{"formula": "In3GaP2Sb2", "sg": "C2", "case": "+3% biaxial strain in the (100) plane", "xc": "DFT-PBEsol", "strain energy per atom [meV atom⁻¹]": 11.20, "half-trace of the in-plane stress tensor (compression negative) [GPa]": 2.063}
{"formula": "tetragonal CuRh", "sg": "P4/nmm", "xc": "PET-OMAD-S (machine-learned potential)", "atomic volume [Å³ per atom]": 12.6}
{"formula": "orthorhombic Mo₅Nb", "sg": "Cmmm", "xc": "DFT-r2SCAN", "theoretical density [g/cm^3]": 9.917, "mean nearest-neighbour distance [Å]": 2.737, "unit-cell edge length a [Å]": 4.492, "unit-cell edge length b [Å]": 9.532, "unit cell dimension c [Å]": 4.479, "⟨d⟩ from the Nb site to its 8 NNs [Å]": 2.758}
{"formula": "NbGa", "sg": "Cmcm", "case": "-1.5% biaxial strain in the (010) plane", "xc": "DFT-PBEsol", "min. optical phonon freq. at Γ (imag. as negative) [cm⁻¹]": 90.44}
{"formula": "orthorhombic AgPdSc", "sg": "Fmm2", "xc": "DFT-PBEsol", "atomic volume [Å³ per atom]": 17.2}
{"formula": "rhombohedral InLuC₃N₆", "sg": "R3", "xc": "DFT-PBEsol", "polycrystalline P-wave velocity [km/s]": 4.671, "polycrystalline transverse sound velocity [km/s]": 2.448, "Debye temperature derived from elastic moduli [K]": 333.4}
{"formula": "monoclinic CaSe₃", "sg": "Pc", "case": "on the lattice of BaSe3", "xc": "PET-OMAD-S (machine-learned potential)", "remark": "without LO-TO splitting", "highest phonon wavenumber at q = 0 (without LO–TO splitting) [cm⁻¹]": 239}
{"formula": "orthorhombic bismuth orthotantalate", "sg": "Pnc2", "xc": "DFT-r2SCAN", "static dielectric constant ε0": 44.6, "lab value": "BiTaO4 (phase not stated): static permittivity 43.5 (ceramic, microwave frequency)"}
{"formula": "beta-Ga2Se3", "sg": "Cc", "case": "-0.8% biaxial strain in the (001) plane", "xc": "DFT-PBEsol", "remark": "doubtful", "orientationally averaged electronic relative permittivity εr,∞": 8.655, "static refractive index n(0) averaged over directions": 2.942, "lab value": "unstrained Ga2Se3 (F-43m): refractive index 2.7 (Wemple-DiDomenico fit to the index from reflectance below the gap); unstrained Ga2Se3 (phase not stated): electronic permittivity 8.9"}
{"formula": "orthorhombic Pt₂Mn", "sg": "Immm", "xc": "MACE-MPA-0 (machine-learned potential)", "remark": "not the ground state", "min. optical phonon freq. at Γ (imag. as negative) [cm⁻¹]": 80.57}
{"formula": "Li2SnN2", "sg": "P-3m1", "xc": "PET-MAD-S 1.6 (machine-learned potential)", "atomic volume [Å³ per atom]": 9.9}
{"formula": "Cd2HgZn3O6", "sg": "P3m1", "case": "on the lattice of Mg2HgZn3O6", "xc": "DFT-HSE06", "computed minimum direct band gap [eV]": 0.429}
{"formula": "TaAlB", "sg": "Cmcm", "xc": "DFT (LDA)", "electronic DOS in a window of about ±0.4 eV centered on the Fermi energy [states/eV per atom]": 0.356}
{"formula": "tetragonal Co₂CaGe₂", "sg": "I4/mmm", "xc": "HISS", "electronic DOS in a window of about ±0.2 eV centered on the Fermi energy [states/eV per atom]": 0.203}
{"formula": "orthorhombic GaY₂Si₂", "sg": "Immm", "xc": "PET-MAD-S 1.6 (machine-learned potential)", "min. optical phonon freq. at Γ (imag. as negative) [cm⁻¹]": 116.2}
{"formula": "triclinic GaAl₇Sr₂S₁₄", "sg": "P1", "xc": "DFT-PBEsol", "highest Γ-point phonon frequency of the simulation cell [cm⁻¹]": 515.9, "alloy formation enthalpy from the C2/c parent compounds SrGa₄S₇ and SrAl₄S₇ [meV atom⁻¹]": -0.808}